Crystal; Symmetry; Case; Functional; ρ(300 K) [μΩ-cm]; measured
intermetallic CuAl₃; C2/c; -; DFT (PBEsol); 5.4; -
CN₃TiW₃; Pmm2; -; DFT (PBEsol); 21.1; -
tantalum vanadium molybdenum phosphide (TaV₂MoP₄); Pmm2; -; DFT (PBEsol); 29.3; -
AlB2-type B₂Sc; P6/mmm; -; DFT (r2SCAN); 8.7; resistivity = 15 μΩ cm (295 K)
TiB; Cmcm; -; DFT (PBEsol); 14.5; TiB (rhombic, Pnma): resistivity = 40 μΩ cm
intermetallic CuGaSn; P4/nmm; -; DFT (r2SCAN); 10.3; -
intermetallic MgHfPtZn; F4̄3m; -; DFT (PBEsol); 42.2; -
intermetallic LaCa₄Mg; P4/mmm; -; DFT (PBEsol); 73.6; -
intermetallic SrNi₂In₂; I4/mmm; -; DFT (r2SCAN); 12.1; -
CHfN₃Zr₃; Pm3̄m; -; DFT (PBEsol); 13.1; -
V4GaC2As; P-6m2; -; DFT (r2SCAN); 33.3; -
intermetallic RhCu₂In; P4/mmm; -; DFT (r2SCAN); 9.4; -
lanthanum yttrium oxide (La₃YO); Pm3̄m; on the lattice of La3InO; DFT (r2SCAN); 36.0; -
intermetallic TiNbMoZn; P4mm; -; DFT (PBEsol); 37.9; -
intermetallic LaCu₂Al; P6₃/mmc; -; DFT (r2SCAN); 46.0; -
copper zirconium phosphide (CuZrP₂); P4/nmm; -; DFT (PBEsol); 25.1; -